Computed values

HfGeSi4N8 [#1]; B3LYP (remark: doubtful: it includes the strain energy of another functional's geometry); mixing enthalpy with respect to Cc GeSi2N4 and Cc HfSi2N4 59.93 meV/atom
AlH3 [Pnnm], (010) surface, 7.3 Å film; PBEsol (remark: doubtful: the cells may differ in a second way, such as a distortion that only some of them made, so their differences needn't come from the stated change); VBM depth below vacuum 7.0 eV
HfIr3 intermetallic, (111) surface slab, roughly 9 Å in thickness, outermost Hf sites occupied by Zr; revPBE; electron work function 4.2 eV
KBBF (KBe2BO3F2) [R32]; revPBE; computed largest gap near EF 6.448 eV; computed highest occupied to lowest unoccupied eigenvalue gap 6.448 eV [observed: optical gap = 9.7 eV (7 K, lowest)]
hafnium selenide HfSe2 [#14]; r2SCAN; a 6.389 Å; lattice parameter b 6.682 Å; cell parameter along the c axis 6.634 Å; theoretical density 7.986 g/cc; average nearest-neighbor distance ⟨dNN⟩ 2.663 Å; cell angle beta (conventional cell) 98.90 degrees [observed: HfSe2 (P-3m1): density = 7.46 g/cm³]
magnesium zinc telluride MgZnTe2 [#115]; HSE06@PBE; computed E_gap 2.3 eV
BiSbS3, tin at the bismuth position in a sheet, 1 in every 4 substituted; r2SCAN; a 3.928 Å; lattice parameter b 7.063 Å; vertical distance between the top and bottom atoms 6.537 Å; doped-site bond distance d_avg, averaged over the 6 nearest neighbours 2.764 Å; per-atom area change ΔA/A0 -2.050 %
TiSnS3Se [P3m1], P substituting for Se, 1 in 4; PBE+D3(BJ); a 3.562 Å; cell parameter along the c axis 11.40 Å; doped-site bond distance d_avg, averaged over the 3 nearest neighbours 2.456 Å; relative change in volume per atom -2.329 %
BiSbTe3 [C2/m]; vdW-DF-C09 (remark: doubtful: the gap is so narrow that the bands may be crossed or inverted); computed E_gap 0.1 eV
strontium calcium silicide SrCaSi [#62]; r2SCAN; a 8.100 Å; lattice parameter b 4.939 Å; cell parameter along the c axis 9.105 Å [observed: a = 8.108, b = 4.944, c = 9.17 Å (diffraction, on the paper's own axes)]
wolframite-type ScTaO4 [P2/c]; MACE-MPA-0+D3(BJ) (machine-learned potential); V/N 12 A^3/atom
yttrium scandium nitride YSc2N3 [#71], (010) face, slab thickness = 7.0 Å; PBE; average nearest-neighbor distance ⟨dNN⟩ 2.260 Å; vertical distance between the film's topmost and bottommost nuclei 4.662 Å; shortest interatomic distance 2.225 Å
BaSr intermetallic [#221]; revPBE; bulk modulus B 19 GPa
Pb2Si2Ge3C [#42]; vdW-DF-cx; DOS near EF (about ±0.4 eV) 0.314 states/eV per atom
WMoS3Se [Pm]; PET-OMat-S+D3(BJ) (machine-learned potential); V/N 18 A^3/atom
hafnium niobium nitride Hf3NbN4 [#221], oxygen at the nitrogen position (next to 6 Hf), 1 in every 16 substituted; LDA; DOS near EF (about ±0.4 eV) 0.371 states/eV per atom
Ge3Si [#166], neutral silicon-on-germanium antisite (site 1 of 3), Si-rich case, periodic cell with 72 atoms; PBE; formation enthalpy 0.1 eV
Si2GeO6 [C222]; PBEsol (remark: doubtful: it includes the strain energy of another functional's geometry); mixing enthalpy with respect to P6222 SiO2 and P6222 GeO2 3.174 meV/atom
(010) Zn2SSe surface [#8], slab thickness = 9.7 Å; PBE; CBM depth below vacuum 3.2 eV
4Hb-TaSe2; PET-OMat-S (machine-learned potential) (remark: doubtful: it includes the strain energy of another functional's geometry); E_f -0.8 eV/atom
BaNi2Bi2O8 [R-3]; PBE (remark: doubtful: it includes the strain energy of another functional's geometry); E_f -1.0 eV/atom
(110) zinc-blende SiGe surface [#216], slab thickness 9.9 Å, H-passivated; PBEsol; CBM depth below vacuum 3.5 eV
hafnium oxide HfO2, (100) surface slab, thickness ≈ 10 Å; PBE; VBM depth below vacuum 7.0 eV
tin oxide SnO2 [#152], (0001) face, slab thickness = 8.3 Å; HSE06@PBE; computed E_gap 3.4 eV [observed: bulk SnO2 (rutile, P42/mnm): band gap = 3.7 eV]
AlInNSb [#160]; LDA; V/N 21 A^3/atom
orthorhombic tridymite (SiO2) [C2221], (110) surface, 13.2 Å film; MACE-MPA-0 (machine-learned potential); surface formation energy 1.7 J/m² [observed: SiO2 (phase not stated): mean surface energy = 0.307 J/m² (silica)]
Pt2ZrSe3Te3 [#8], two-dimensional structure, 1 ML; r2SCAN+D3(BJ) (remark: doubtful); VBM depth below vacuum 4.7 eV
InGa2Sb3 [I-4m2]; PET-OMat-S (machine-learned potential); elastic stiffness constant C44 30.14 GPa; VRH Poisson's ratio 0.263; empirical Vickers hardness estimate 3.417 GPa; vL (polycrystal) 3.631 km s⁻¹; speed of sound (shear waves, polycrystal) 2.059 km s⁻¹; Debye temperature from elastic constants 214.4 K
Au4N3F3 [#5]; PBE; V/N 15 A^3/atom
lithium zinc germanide Li2ZnGe [#216]; MACE-MPA-0 (machine-learned potential); V/N 15 A^3/atom [observed: volume = 14.28 Å³/atom (diffraction)]
AlGaScInO6 [#146]; MACE-MPA-0 (machine-learned potential); E_f -2.6 eV/atom
In2PSb [R3m]; PW91; bulk modulus B 45 GPa